{"compound": "ordered Ta₀.₂Nb₀.₈N", "space_group": "R-3m, No. 166", "system": "at 12 GPa", "method": "GGA-PBE", "V/N [Å3/atom]": 10}
{"compound": "CsCl-type indium monoantimonide", "space_group": "Pm-3m, No. 221", "method": "MACE-MPA-0 (machine-learned potential)", "V/N [Å3/atom]": 27, "measured": "InSb (F-43m): volume = 33.85 Å³/atom (diffraction)"}